Calculated properties

## Sc$_{2}$BiAlO$_{6}$ (P$\bar{6}$m2)
DFT (r2SCAN) results
calculated E$_{g}$^dir: 2.323 eV

## high quartz (SiO$_{2}$), biaxial ε$_{∥}$ = -2%, (10$\bar{1}$0) plane
HSE06@PBE results
calculated E$_{g}$^dir: 7.813 eV
measured: unstrained SiO2 (P42/mnm): optical gap 8.75 eV (single crystal, 290 K, optical absorption threshold)